First-principles data

DFT (PBE) predicts that SnMoO₅ (No. 107) (at a pressure of 1.5 GPa) has a calculated band gap of 1.60 eV.

DFT (PBE) predicts that TiSnO₄ (No. 65) has a calculated band gap of 1.76 eV.

DFT (PBE) gives matlockite-type BaFCl a calculated band gap of 5.45 eV.

DFT (PBE) gives AgNa₇O₄ (No. 166) a calculated band gap of 0.94 eV.

PBE+D3(BJ) predicts that NaH₄N₃C₃O₄ (No. 2) (ε_[001] = +1%, uniaxial) has a calculated band gap of 4.60 eV. When unstrained NaH4N3C3O4 (P-1) is measured, the optical gap is 5.06 eV (powder, UV/Vis absorption edge).

HSE06+D3(BJ) predicts that MgZnO₂ (No. 166) (ε_[112̄0] = -0.5%, uniaxial) has a calculated band gap of 4.05 eV. Experiment gives MgZnO2 (alloy, P63mc) a band gap of 4.5 eV (film).

DFT (PBE) predicts that GaAl₂N₂P (No. 4) (+3% [100] uniaxial strain, lateral dimensions fixed) has a calculated band gap of 2.37 eV.

HSE06@PBE predicts that YAlGa₂N₄ (No. 82) (ε_[001] = -1.6%, uniaxial) has a calculated band gap of 3.22 eV.

rev-vdW-DF2 gives 1T-tin diselenide a calculated band gap of 0.30 eV. Measurements on it find a band gap of 1.21 eV (300 K, piezoreflectance).

r2SCAN meta-GGA predicts that Sr₂CaO₃ (No. 164) (-1.2% equibiaxial strain in (0001)) has a calculated band gap of 3.89 eV.

mBJ gives Hf2ZrGeO8 (Cm) a calculated band gap of 5.05 eV.

DFT (PBEsol) predicts that GaAl (No. 166) (under biaxial strain of +3% in the (101̄0) plane, other dimensions fixed) has a calculated band gap of 0.00 eV.

PBE+D3(BJ) predicts that HfZrS₄ (No. 164) (under biaxial strain of +2.4% in the (0001) plane, other dimensions fixed) has a calculated band gap of 0.86 eV.

DFT (PBEsol) gives Ta₃Ti₂V₂C₇ (No. 166) (+1.5% equibiaxial strain in (112̄0)) a calculated band gap of 0.00 eV.

HSEsol gives Hf₃ZrO₈ (No. 38) a calculated band gap of 6.02 eV.

r2SCAN meta-GGA predicts that Cs₃NbO₈ (No. 121) has a calculated band gap of 3.30 eV.

DFT-LDA gives Fe₆AgSn₄ (No. 166) a calculated band gap of 0.00 eV.

DFT-LDA predicts that In₃GaSe₄ (No. 121) (lattice fixed to that of In₃GaTe₄) (remark: doubtful: the gap is so narrow that the bands may be crossed or inverted) has a calculated band gap of 0.11 eV.

DFT-LDA predicts that Ga₄PAs₂Sb (No. 6) (-1% equibiaxial strain in (100)) has a calculated band gap of 0.00 eV.

DFT (PBE) gives Cd3Zn3S5Se (Pmm2) (at 12 GPa) a calculated band gap of 0.00 eV.

HSE06 hybrid DFT gives TaNbO₅ (No. 71) (at a pressure of 3 GPa) a calculated band gap of 3.22 eV.

HSE06 hybrid DFT gives Al₄PAs₃ (No. 8) a calculated band gap of 2.40 eV.

HSE06@PBE gives CaCdAsI (No. 25) (at a pressure of 1 GPa) a calculated band gap of 1.68 eV.

PBE0 gives Al₄PSb₃ (No. 25) (+2% equibiaxial strain in (001)) a calculated band gap of 1.97 eV.

TPSS predicts that Hf₂MoCN₂ (No. 164) has a calculated band gap of 0.00 eV.

BLYP predicts that magnesiochromite (magnesium chromite) (ε_[111] = -2.4%, uniaxial) (remark: not the ground state) has a calculated band gap of 0.91 eV. In the lab, MgCr2O4 (Fd-3m) shows a band gap of 3.47 eV (nanostructure, UV-vis absorbance).

GW (G0W0@PBE) gives PbSiC₂ (No. 156) a calculated band gap of 0.83 eV.

B3LYP gives In₂BN₃ (No. 156) a calculated band gap of 1.68 eV.

DFT-LDA gives GaAlBAs₃ (No. 156) (+0.8% equibiaxial strain in (0001)) a calculated band gap of 0.28 eV.

DFT (PBEsol) predicts that strontium titanate (No. 38) has a calculated band gap of 1.86 eV. In experiments on SrTiO3 (Pm-3m), the band gap is 3.2 eV (powder, photoelectrochemical photocurrent spectrum).

PBE0@PBE predicts that Bi₄SeS₅ (No. 11) has a calculated band gap of 2.28 eV.

DFT (PBE) predicts that TiTa₂NbC₄ (No. 65) (+2.25% shear, axes [100] and [001]) has a calculated band gap of 0.00 eV.